Calculated properties

At the DFT (r2SCAN) level, Cu2InAlSe4 (C2) shows a cell volume per atom of 23 A^3/atom. At the SevenNet-0 (machine-learned potential) level, Hf15Co (Cmmm) shows a cell volume per atom of 21 A^3/atom. At the TM level, UCuGa (P63/mmc) shows a cell volume per atom of 17 A^3/atom. According to DFT (r2SCAN), SrZn3Ga (I4mm) ((110) plane strained biaxially by +0.75%) has a cell volume per atom of 20 A^3/atom. According to PET-OMat-S (machine-learned potential), SmCo3B2 (P6/mmm) (-1.2% strain applied along the [0001] axis) has a cell volume per atom of 11 A^3/atom. Measurements on unstrained SmCo3B2 (P6/mmm) find a volume of 11.29 Å³/atom (diffraction). At the DFT (PBEsol) level, Ni2Cu5 (C2/c) shows a cell volume per atom of 11 A^3/atom. According to DFT (r2SCAN), CrW3C2N2 (P-6m2) has a cell volume per atom of 10 A^3/atom. According to DFT (PBEsol), CrFeRhGe (F-43m) has a cell volume per atom of 12 A^3/atom. According to PET-OMat-S (machine-learned potential), HfTiZr4Si4 (P4/m) ((001) plane strained biaxially by -2%) has a cell volume per atom of 18 A^3/atom. At the DFT (r2SCAN) level, Ti3NbFe (C2/m) (pressurized to 8 GPa) shows a cell volume per atom of 15 A^3/atom. At the DFT (PBEsol) level, Pd2CuGe (Pmmn) shows a cell volume per atom of 14 A^3/atom. At the hybrid DFT (HSE06) level, MgHgZn2Te4 (Amm2) shows a cell volume per atom of 32 A^3/atom. At the DFT (PBEsol) level, Rb2In2As2O (C2/m) shows a cell volume per atom of 27 A^3/atom. At the PET-OMat-S (machine-learned potential) level, inverse Heusler Mn2FeGa (F-43m) shows a cell volume per atom of 12 A^3/atom. According to DFT (r2SCAN), ZrVF6 (I4/mmm) has a cell volume per atom of 17 A^3/atom. In experiments on ZrVF6 (Fm-3m), the volume is 16.74 Å³/atom (diffraction). According to DFT (PBE), ErCr5Si3 (Cmcm) has a cell volume per atom of 14 A^3/atom. At the DFT (PBEsol) level, Sc2Ge2Te7 (C2/m) shows a cell volume per atom of 33 A^3/atom. At the DFT (r2SCAN) level, Sc4AsTeSeS (Imma) (Imma-ordered, unlike-pair fraction 50%) shows a cell volume per atom of 21 A^3/atom. At the DFT (r2SCAN) level, IrMn (P4/mmm) ((001) plane strained biaxially by +0.5%) shows a cell volume per atom of 14 A^3/atom. Measurements on unstrained IrMn (P4/mmm) find a volume of 13.53 Å³/atom (diffraction). At the DFT (PBEsol) level, ZnInAsTe (R3m) shows a cell volume per atom of 28 A^3/atom. According to r²SCAN+D3(BJ), Cd5PbS3Se3 (P3m1) has a cell volume per atom of 28 A^3/atom. At the DFT (PBEsol) level, KBa2BiO5 (Immm) ((010) plane strained biaxially by -0.5%) shows a cell volume per atom of 18 A^3/atom. According to hybrid DFT (HSE06), SrO2 (I4/mmm) (at 12 GPa) has a cell volume per atom of 13 A^3/atom. In experiments on SrO2 (I4/mmm) at ambient pressure, the volume is 13.76 Å³/atom (diffraction). According to hybrid DFT (HSE06), Sc3TiSn2N2 (P3m1) ((0001) plane strained biaxially by +1.6%) has a cell volume per atom of 16 A^3/atom. According to PET-MAD-S 1.6 (machine-learned potential), ScHfGa (P4/nmm) has a cell volume per atom of 21 A^3/atom. According to DFT (r2SCAN), BaMg2Si2O7 (C2/c) (+1% strain applied along the [100] axis) has a cell volume per atom of 13 A^3/atom. In the lab, unstrained BaMg2Si2O7 (C2/c) shows a volume of 13.19 Å³/atom (diffraction). According to DFT (r2SCAN), Mo2S3 (P21/m) has a cell volume per atom of 17 A^3/atom. In the lab, it shows a volume of 16.48 Å³/atom (diffraction). According to DFT (PBEsol), ordered Ga0.2Al0.8As (I-4m2) (+1% strain applied along the [110] axis) has a cell volume per atom of 23 A^3/atom. At the DFT (r2SCAN) level, MnCo2InN (P4/mmm) (remark: doubtful) shows a cell volume per atom of 12 A^3/atom. At the PET-OMAD-S (machine-learned potential) level, Ag4SiGeS6 (Cm) (pressurized to 8 GPa) shows a cell volume per atom of 18 A^3/atom. According to DFT (r2SCAN), In3Al2P2N2As (Pm) (+1% strain applied along the [001] axis) has a cell volume per atom of 20 A^3/atom. According to DFT (PBEsol), Ga5Al3N4Sb4 (R3m) has a cell volume per atom of 17 A^3/atom.